LuRe6Sn6 (space group P6/mmm) was studied in PBE (remark: doubtful: it includes the strain energy of another functional's geometry), where its heat of formation equals 0.29 eV/atom. Within PBE, Nb3Mo2CN4 (space group Amm2) (+1.5% biaxial strain in the (001) plane) is found to have a DOS within ~0.2 eV of EF of 0.224 states/eV per atom, a total energy per atom referenced to zero strain of 10.62 meV/atom and a mean biaxial stress (tension positive) of 10.62 GPa. Within r²SCAN, cadmium germanium phosphide chalcopyrite (+1.5% uniaxial strain along [100]) is found to have a unit-cell parameter c of 10.76 Å, a ρ of 4.542 g/cm³, an average nearest-neighbor distance ⟨dNN⟩ of 2.396 Å, a minimum distance from Cd to its nearest neighbors of 2.572 Å, a longest center-to-vertex distance in the Cd coordination polyhedron of 2.575 Å and a mean transverse normal strain of -0.503 %. Experiment gives unstrained CdGeP2 (I-42d) a = 5.741, c = 10.775 Å. Experiment gives unstrained CdGeP2 (chalcopyrite, I-42d) a density of 4.48 g/cm³. Within PBE, Ba2HfZrO6 (space group Fm-3m) (-2% biaxial strain in the (001) plane) is found to have a calculated minimum direct energy gap of 3.312 eV. Within PBEsol, CoFe (space group P-6m2) is found to have an a-axis lattice constant of 2.423 Å, a unit-cell parameter c of 3.862 Å, a ρ of 9.707 g/cm³, an average nearest-neighbor distance ⟨dNN⟩ of 2.385 Å and a minimum distance from Co to any other atom of 2.385 Å. Measurements on CoFe (wairauite, Pm-3m) find a density of 8.23 g/cm³ (calculated from X-ray cell). CsPbBr2Cl (space group P4/mmm) (-2% biaxial strain in the (110) plane) was studied in PET-MAD-S 1.6 (machine-learned potential), where its volume equals 39.2 Å3/atom. Within PBE, Ba2NF (space group P-3m1) (+3% biaxial strain in the (0001) plane) is found to have a hole conductivity effective mass (directional harmonic mean) of 2.778 m₀, a total energy per atom referenced to zero strain of 13.94 meV/atom and a mean biaxial stress (tension positive) of 3.142 GPa. α-tungsten disilicide (-1% uniaxial strain along [001]) was studied in PBEsol (remark: without LO-TO splitting), where its highest phonon wavenumber at q = 0 (without LO–TO splitting) equals 461 cm^-1. Measurements on WSi2 (I4/mmm) find a highest zone-centre phonon of 450 cm⁻¹ (film, Raman scattering). Within GW (G₀W₀@PBEsol), Ga2PI (space group R3m) is found to have a calculated band gap Eg of 0.87 eV. Ba3SnTa2O9 (space group P6_3/mmc) was studied in r²SCAN (remark: doubtful), where its effective mass of electrons equals 1.20 m₀. Within r²SCAN, Os (space group P63/mmc) (at 6 GPa) is found to have a volume of 13.9 Å3/atom. Experimentally, Os (P63/mmc) at ambient pressure has a volume of 13.98 Å³/atom (diffraction). Hf8O13 (space group R-3) (+1.6% biaxial strain in the (10-10) plane, other dimensions held) was studied in PBE0@PBE, where its calculated band gap Eg equals 2.03 eV.